{"compound": "HfInSn", "space_group": "Cmcm", "method": "DFT (PBEsol)", "elastic-constant Debye temperature TD [K]": 259.2}
{"compound": "Al2InTi3", "space_group": "P4/mmm", "method": "r2SCAN meta-GGA", "ρab (phonon-limited, 300 K) [uOhm cm]": 12.64, "phonon contribution to the c-axis resistivity at room temperature [uOhm cm]": 58.39, "λe-ph": 0.268, "300 K electron mean free path [nm]": 7.105}
{"compound": "ZrNbB4", "space_group": "Immm", "method": "r2SCAN meta-GGA", "ρ(300 K) [uOhm cm]": 8}
{"compound": "SbAu3", "space_group": "Pmmn", "method": "PET-OMat-S (machine-learned potential)", "remark": "without LO-TO splitting", "maximum zone-center phonon frequency (no LO-TO splitting) [cm⁻¹]": 127}
{"compound": "BiMoSb", "space_group": "I4/mmm", "method": "rVV10", "a-axis lattice constant [Å]": 3.292, "c-axis length [Å]": 29.30, "theoretical density [g/cc]": 8.925, "average distance from each atom to its closest neighbor [Å]": 2.926, "shortest Bi nearest-neighbour distance [Å]": 3.116, "longest Bi bond length in the first coordination shell [Å]": 3.292}
{"compound": "ReAlB4", "space_group": "P6/mmm", "method": "HSE12s", "bulk modulus K [GPa]": 273}
{"compound": "SbSI (antimony sulphoiodide)", "space_group": "P3m1", "observed": "SbSI (Pnma): volume 29.73 Å³/atom (diffraction)", "method": "HSE06+D3", "volume per atom [Å^3/atom]": 31}
{"compound": "Cl6CsInK2", "space_group": "R3", "system": "ε_biax = +2% in the (0001) plane", "method": "DFT (PBEsol)", "remark": "without LO-TO splitting", "maximum zone-center phonon frequency (no LO-TO splitting) [cm⁻¹]": 258}
{"compound": "HfPtRuSb2Ti", "space_group": "Cc", "method": "DFT (PBEsol)", "remark": "doubtful", "average electron effective mass [m₀]": 0.71}
{"compound": "AsBiCa4Mg2Sb2", "space_group": "Pm", "method": "PET-MAD-S 1.6 (machine-learned potential)", "lowest zone-center optical phonon frequency (negative if imaginary) [cm⁻¹]": 60.75}
{"compound": "Ti2Rh6B", "space_group": "Fm-3m", "method": "HSE06 hybrid DFT", "electronic DOS in a window of about ±0.2 eV centered on the Fermi energy [states/eV per atom]": 0.433}
{"compound": "AgCdY2", "space_group": "P4/mmm", "method": "DFT (PBEsol)", "lowest zone-center optical phonon frequency (negative if imaginary) [cm⁻¹]": 79.60}
{"compound": "LiIrO2", "space_group": "R-3m", "method": "DFT (PBEsol)", "volume per atom [Å^3/atom]": 10}
{"compound": "AgBa2CuS4", "space_group": "P4/mmm", "method": "HSE06 hybrid DFT", "lowest zone-center optical phonon frequency (negative if imaginary) [cm⁻¹]": 58.77}
{"compound": "ordered Cs0.5Na0.5ZnSb", "space_group": "P-3m1", "method": "LAK", "calculated bandgap [eV]": 1.1}
{"compound": "F6NaRbZr", "space_group": "P312", "method": "SCAN", "average electron effective mass [m₀]": 1.73}